compound  symmetry  functional  remark  calculated band-gap energy [eV]  experiment
Br4InPu  C2/c, monoclinic  r²SCAN+rVV10  -  0.87  -
EuF7Hf  P21, monoclinic  hybrid DFT (HSE06)  -  5.11  -
Cl8In2Mg3  C2/m, monoclinic  hybrid DFT (HSE06)  -  4.35  -
As2HgLi4  R-3m, rhombohedral  hybrid DFT (HSE06)  -  1.06  -
LaNaO6Zr2  Imm2, orthorhombic  hybrid DFT (HSE06)  -  5.27  -
Al3F12K2Li  R-3m, rhombohedral  hybrid DFT (HSE06)  -  8.97  -
AlGdPd  P-62m, hexagonal  DFT (r2SCAN)  -  0.00  -
In2La5Ru  Pbam, orthorhombic  DFT (r2SCAN)  -  0.00  -
CaIrGaSn  C2/m  DFT (r2SCAN)  -  0.00  -
trirutile F6Fe2Li  P42nm, tetragonal  hybrid DFT (HSE06)  -  1.55  -
CuC2O4·3H2O  Pcca, orthorhombic  hybrid DFT (HSE06)  -  3.90  -
ordered SnSe0.5S0.5  Pmn21, orthorhombic  r²SCAN+rVV10  -  0.86  -
Cs3I4Re3S4  Fm-3m, cubic  r²SCAN+rVV10  -  2.68  -
La2O6W  P21/c, monoclinic  hybrid DFT (HSE06)  -  4.60  -
CsF6LiPd  P312, trigonal  hybrid DFT (HSE06)  -  4.55  -
GeRhS3  C2/m, monoclinic  hybrid DFT (HSE06)  -  1.13  -
InF3 (indium(III) fluoride)  Pm-3m, cubic  hybrid DFT (HSE06)  -  6.14  InF3 (R-3c): band gap 8.2 eV
Ge3P4  P-43m, cubic  hybrid DFT (HSE06)  -  0.77  -
Rb3Ca(AsO4)2  C2/m  hybrid DFT (HSE06)  -  2.46  -
La2Cu3AgAs4  P-4m2  DFT (r2SCAN)  -  0.00  -
ordered LaAu2Ga0.5Al1.5  P-4m2, tetragonal  DFT (r2SCAN)  -  0.00  -
BrCl3PuRb  C2/m, monoclinic  hybrid DFT (HSE06)  -  3.30  -
CaNi2As2  P-3m1  hybrid DFT (HSE06)  -  0.00  CaNi2As2 (I4/mmm): band gap 0 eV (a metal, no gap)
AlPd2Pr  Pnma, orthorhombic  DFT (r2SCAN)  4f levels left out  0.00  -